Calculated properties

Calculations on Tl2MnSnS4 (space group I-42m, tetragonal) with PBEsol+U yield a net magnetic moment μ of 0.0 μ_B/atom. Calculations on Gd2AsN (space group P4/mmm) with DFT (PBEsol) yield a net magnetic moment μ of 3.5 μ_B/atom. With rev-vdW-DF2, we obtain for TiMnTe4 (space group P-3m1, trigonal) (under an applied pressure of 0.5 GPa) a net magnetic moment μ of 0.5 μ_B/atom. With LAK, we obtain for Ti3PbB (space group Pm-3m, cubic) (at the lattice parameters of Ti3GaB) a net magnetic moment μ of 0.0 μ_B/atom. With PBEsol+SOC, we obtain for TiFe2Co2Au (space group Imm2) (remark: doubtful) a net magnetic moment μ of 1.1 μ_B/atom. Calculations on MoAgNi2 (space group I-4m2, tetragonal) (at the lattice parameters of MoRuNi2) with AM05 yield a net magnetic moment μ of 0.0 μ_B/atom. With DFT (r2SCAN), we obtain for TaTi3CN3 (space group P3m1, trigonal) (at the lattice parameters of TaW3CN3) a net magnetic moment μ of 0.1 μ_B/atom. Calculations on HfCo2Ag (space group P4/mmm) with rSCAN yield a net magnetic moment μ of 0.2 μ_B/atom. With HSE06+SOC, we obtain for ZrVI6 (space group P-31m, trigonal) (under an applied pressure of 8 GPa) (remark: not the ground state) a net magnetic moment μ of 0.3 μ_B/atom. With DFT (PBEsol), we obtain for FeCu5Pt2 (space group I4/mmm, tetragonal) (remark: not the ground state) a net magnetic moment μ of 0.5 μ_B/atom. With HSEsol, we obtain for PdNi2Ga (space group P4/mmm, tetragonal) ((110) in-plane biaxial strain of -1.6%) a net magnetic moment μ of 0.3 μ_B/atom. With DFT (r2SCAN), we obtain for CoPtF6 (space group R-3, rhombohedral) ((10-10) in-plane biaxial strain of -0.8%) a net magnetic moment μ of 0.4 μ_B/atom. With rVV10, we obtain for RhO2F6 (space group P-1, triclinic) (under an applied pressure of 8 GPa) a net magnetic moment μ of 0.1 μ_B/atom. Calculations on triiron silicide (Fe3Si) (space group Fm-3m, cubic) (uniaxially strained by -2.4% along [001], zero transverse strain) with LDA (VWN) yield a net magnetic moment μ of 1.2 μ_B/atom. Measurements on unstrained Fe3Si (Fm-3m) find a saturation moment per atom of 1.2 μB (saturation magnetization). With DFT (LDA), we obtain for CoNi8 (space group I4/mmm) a net magnetic moment μ of 0.7 μ_B/atom. Calculations on EuAgSeF (space group P4/nmm, tetragonal) (+2% uniaxial strain parallel to [110]) with PBEsol+U yield a net magnetic moment μ of 1.8 μ_B/atom.